Calculated properties

GaAlNP (space group R3m), -1% biaxial strain in the (0001) plane by TM => mean atomic volume 15 Å^3/atom
NbGa (space group Cmmm) by DFT-LDA => average DOS within approximately ±0.2 eV of the Fermi level 0.450 states/eV per atom, average Fermi velocity 5.414 10⁵ m/s, intraband plasma frequency ωp (isotropic average) 5.489 eV, direction-averaged ρλ 10.74 10⁻¹⁶ Ω m²
CaAg2Se2 (space group I4/mmm) by MS2 => mean atomic volume 22 Å^3/atom
NaInSnO4 (space group I-4) by GGA-PBEsol => shear modulus (VRH average) 12.39 GPa, VRH-averaged elastic modulus E 33.47 GPa, elastic tensor component C11 48.30 GPa, elastic tensor component C12 32.65 GPa, elastic tensor component C13 33.65 GPa
Mg3Nb2O8 (space group C2/m), -3% [001] uniaxial strain by r²SCAN => mean atomic volume 12 Å^3/atom
Rb3KI4 (space group Cmmm), -3% biaxial strain in the (001) plane, other dimensions held by r2SCANh => computed smallest direct gap 5.115 eV
CuSbTe (space group Pmn21) by HSE => computed energy band gap 0.0 eV
ordered Cd0.4Zn0.6Se0.4Te0.6 (space group R3m) by r²SCAN => electron band mass 0.11 m_e
ordered ZnAl0.25Ga0.75PO (space group P1) by MACE-MPA-0 (machine-learned potential) => shear modulus (VRH average) 36.19 GPa, VRH-averaged elastic modulus E 96.34 GPa, highest phonon frequency at q = 0 for the cell used in the calculation 593.7 cm-1, ΔE_mix vs. Pca21 ZnGaPO and Pca21 ZnAlPO 0.983 meV/atom, VRH Poisson's ratio 0.331, polycrystalline longitudinal sound velocity 5.652 km/s
MnFeB2 (space group Amm2) by HISS => computed energy band gap 0.0 eV
CdHfN2 (space group I41/amd) by SG4 => directionally averaged hole effective mass (harmonic mean) 0.582 m_e, shear modulus (VRH average) 93.87 GPa, VRH-averaged elastic modulus E 242.3 GPa, elastic tensor component C11 364.4 GPa, elastic tensor component C12 169.5 GPa
BaSrPH (space group P63mc) by GGA-PBEsol (remark: without LO-TO splitting) => highest optical phonon frequency at Γ 910 cm-1
ordered Ga0.8Al0.2P0.2As0.8 (space group R3m), (0001) biaxial strain, ε = -2.25% by HSE => strain along the (0001) plane normal 1.040 %
NbP2 (space group C2/m), +3.6% uniaxial strain along [010] by HSE => computed energy band gap 0.0 eV
Ca2RhNiZn (space group Imm2), 3 GPa by r²SCAN => maximum distance from Ca to its first-shell neighbors 3.473 Å, (V − V0)/V0 -3.739 %
Pd5InSb (space group P4/mmm) by PET-OMat-S (machine-learned potential) => lowest zone-center optical phonon frequency (negative if imaginary) 86.92 cm-1
RbCuC2 (space group P42/mmc) by GGA-PBEsol => mean atomic volume 24 Å^3/atom [expt.: volume 25.13 Å³/atom (diffraction)]
MoSi2-type Au2Al (space group I4/mmm), (110) biaxial strain, ε = +1% by PET-OMAD-S (machine-learned potential) => lowest zone-center optical phonon frequency (negative if imaginary) 77.75 cm-1
CuGeBi (space group P3m1) by GGA-PBEsol => mean atomic volume 21 Å^3/atom
Hf3CN2 (space group P-62m), on the lattice of Nb3CN2 by TM => average DOS within approximately ±0.2 eV of the Fermi level 0.626 states/eV per atom
HfTi4Mn (space group C2/m) by HSE => bulk modulus B 135 GPa
PtAg3 (space group P4/mmm) by r²SCAN => intrinsic resistivity at 300 K 3 μΩ-cm
KNa2Ag3SbP (space group R3m) by GGA-PBEsol => mean atomic volume 24 Å^3/atom
ordered TiPtNiIn0.5Al0.5 (space group P-4m2), +0.5% [001] uniaxial strain by SevenNet-0 (machine-learned potential) => strain-induced change in total energy 0.045 meV/atom, uniaxial stress (tension positive) 0.197 GPa
NaZrAsO5 (space group C2/c) by GGA-PBEsol (remark: without LO-TO splitting) => highest optical phonon frequency at Γ 896 cm-1
YHf2Rh3 (space group P4/mmm) by SCAN => E_form -1.0 eV atom⁻¹
ordered Ba0.75Ca0.25Se (space group Cmmm), fixed Ba3CaTe4 cell by DD-RSH-CAM+SOC => computed smallest direct gap 3.481 eV
BaSrZnP2 (space group Cmc21) by HSE => computed energy band gap 1.3 eV
CaNiBN (space group P4/nmm) by GGA-PBEsol => lattice constant a 3.487 Å, c-axis length 7.557 Å, crystallographic density Dx 4.466 g cm⁻³, average nearest-neighbour interatomic distance 1.826 Å [expt.: a = 3.536 Å (tetragonal), density 4.309 g/cm³ (tetragonal, from X-ray cell)]
Ti6In2O (space group P4/mmm) by GGA-PBEsol => crystallographic density Dx 6.290 g cm⁻³, average nearest-neighbour interatomic distance 2.445 Å, lattice constant a 4.144 Å, c-axis length 8.189 Å, mean distance between the oxygen site and the 6 closest atoms 2.097 Å
In5Ga2N7 (space group R3m) by r²SCAN (remark: without LO-TO splitting) => highest optical phonon frequency at Γ 684 cm-1
Ga7N3Sb2As2 (space group P1) by HSE => computed energy band gap 0.7 eV